Calculations on conduction-band electrons in inverse spinel Zn₂SnO₄ (space group Imma, no. 74) with r²SCAN + SOC yield a max. power factor/τ (T = 300 K) of 2.0 ×10¹⁰ W/(m K² s), a max. power factor/τ (T = 600 K) of 5.6 ×10¹⁰ W/(m K² s) and a max. power factor/τ (T = 900 K) of 10 ×10¹⁰ W/(m K² s).

Calculations on Sr₂ScInS₅ (space group Cmc2₁, no. 36) with r2SCAN meta-GGA yield a maximum longitudinal piezoelectric modulus e of 0.69 C/m², a maximum longitudinal piezoelectric strain constant of 9.6 pC/N, a maximum piezoelectric strain constant in shear of 8.0 pC/N, a hydrostatic d coefficient magnitude of 10.3 pC/N, a maximum longitudinal g coefficient of 69.4 mV m/N and a highest thickness coupling coefficient k_t² of 5.0 %.

Calculations on InGa₂F₉ (space group P321, no. 150) with r2SCAN meta-GGA (remark: signs depend on the cell's orientation) yield a piezoelectric strain coefficient d11 of 3.8 pC/N and a piezoelectric strain coefficient d14 of -1.1 pC/N.

With r²SCAN+U, we obtain for CaV₄O₉ (space group P4/n, no. 85) (at 600 K) a median group velocity of heat-carrying phonons along the direction of lowest thermal conductivity of 2.0 km/s and a median relaxation time of heat-carrying phonons along the lowest-κ direction of 4.9 ps.

With r²SCAN+rVV10, we obtain for Ba₂LaAlS₅ (space group Cmc2₁, no. 36) (at 300 K) a cutoff frequency for 50% of the phonon heat transport of 41 1/cm and a cutoff frequency for 90% of the phonon heat transport of 127 1/cm.

With HSE06 + SOC, we obtain for hole carriers in ordered Sr₃Sb₀.₅P₁.₅ (space group P2₁/m, no. 11) a thermopower S with 1e+18 carriers/cm³ at 900 K of 645 μV K⁻¹, a thermopower S with 1e+19 carriers/cm³ at 900 K of 449 μV K⁻¹, a thermopower S with 1e+20 carriers/cm³ at 900 K of 248 μV K⁻¹ and a thermopower S with 1e+21 carriers/cm³ at 900 K of 26 μV K⁻¹.

With r2SCAN meta-GGA, we obtain for BaAl₂Si₃O₄N₄ (space group Cmc2₁, no. 36) a mean atomic volume of 13.2 Å³/atom. Measurements on it find a volume of 13.14 Å³/atom (298 K, diffraction).

With r²SCAN + SOC, we obtain for Ba2ZnHfS5 (space group Cmc21) (remark: The undoped crystal's own electrons and holes change the coefficient by 10 μV/K or more up to 10¹⁸ per cm³ at 900 K, and the second set's often at heavier doping and lower temperature too. Those values hang on the gap, and on giving electrons and holes the same relaxation time. r2SCAN usually makes a gap too narrow. HSE06 gives these bands a gap of 1.90 eV) an undoped conductivity σ along lattice vector a divided by scattering time τ at 900 K of 0.0046 ×10¹⁸ per Ω m s, an undoped electrical conductivity over relaxation time along the b axis at 900 K of 0.00035 ×10¹⁸ per Ω m s and an undoped electrical conductivity over relaxation time along the c axis at 900 K of 0.0013 ×10¹⁸ per Ω m s.